## V₃Ru₂ (P4/mmm), (110) biaxial strain, ε = +2%
GGA-PBEsol results
calculated band gap: 0.00 eV

## ordered CdS₀.₅Se₀.₅ (I4₁/amd)
GGA-PBEsol results
atomic volume: 21.1 A^3/atom

## C₈H₂₄N₆NiO₄ (P1̄)
LDA+U results
net magnetization: 0.05 Bohr magnetons per atom

## PdIr3Ge2 (P-6m2)
r²SCAN results
atomic volume: 14.5 A^3/atom

## ordered CdSe₀.₅Te₀.₅ (P4/nmm)
TM results
electronic density of states near the Fermi level (within about 0.2 eV): 0.254 states/eV per atom

## C7H6P2 (P21)
r2SCAN+D3(BJ) results
remark: doubtful
harmonic mean of the directional hole effective masses: 2.982 m0

## InSeS (C2/m)
LDA results
harmonic mean of the directional hole effective masses: 0.398 m0
Hill shear modulus: 25.51 GPa
VRH Young's modulus: 66.14 GPa
ν_VRH: 0.296

## MgCdHgSe₃ (C222₁)
GGA-PBEsol results
polycrystalline transverse sound velocity: 1.606 km/s
θ_D from elastic constants: 177.9 K

## Ti₄CoZn₃ (P4/mmm)
PBEsol+DMFT results
maximum dynamically screened moment of a d shell in the paramagnetic state: 0.431 μ_B
largest instantaneous d-shell magnetic moment: 1.748 μ_B
mass enhancement m*/m: 1.391

## Ga2Al4P5As (Cm), +3% biaxial strain in the (001) plane, other dimensions held
r²SCAN results
effective mass of electrons: 0.37 m0

## Ti₃GeO (Pm3̄m), fixed Ti₃PbO cell
GGA-PBEsol results
bulk modulus B: 103 GPa

## HfCoSi (R3̄m)
HSE results
E_form: -0.20 eV atom⁻¹

## Sc₂IrCoGa₄ (Amm2)
r²SCAN results
calculated band gap: 0.00 eV

## C₄H₅N₃O₂ (P1), under 6 GPa
HSE06+D3 results
calculated band gap: 2.84 eV

## D03 triiron silicide
r2SCAN+rVV10 results
atomic volume: 11.0 A^3/atom
expt.: volume 11.34 Å³/atom (diffraction)

## VMo₅N₃ (P3m1)
r2SCAN+SOC results
electronic density of states near the Fermi level (within about 0.2 eV): 0.599 states/eV per atom